Simulation summary

According to GW (G0W0 from PBE), zincblende aluminum nitride (-2% uniaxial strain along [001]) has a computed energy band gap of 4.48 eV. In the lab, unstrained AlN (zinc blende, F-43m) shows a band gap of 5.34 eV (indirect).

According to r2SCAN meta-GGA, W2MoSi6 (space group Fmmm) has a computed energy band gap of 0.00 eV.

At the GW (G0W0 from PBE) level, rocksalt lead(II) sulfide (+0.75% biaxial strain in the (001) plane) shows a computed energy band gap of 0.85 eV. In experiments on unstrained PbS (NaCl type, Fm-3m), the band gap is 0.42 eV (300 K, direct).

According to PBE+D3(BJ), PbLi2GeS4 (space group I-4, No. 82) (on the lattice of Li2PbGeSe4) has a computed energy band gap of 1.33 eV. In the lab, unstrained PbLi2GeS4 (I-42m) shows a band gap of 2.41 eV.

At the BLYP level, L12 Fe3Ge shows a computed energy band gap of 0.00 eV.

At the GGA-PBEsol level, the Cu-Ni-Sn compound Cu5NiSn2 (space group Pmm2, No. 25) shows a computed energy band gap of 0.00 eV.

According to vdW-DF-cx, TaRuPtCo (space group Pmmm) (at 7.5 GPa) has a computed energy band gap of 0.00 eV.

At the GGA-PBE level, NaZn2Ge2 (sodium zinc germanide) (space group I4/mmm, No. 139) (at 0.5 GPa) shows a computed energy band gap of 0.00 eV.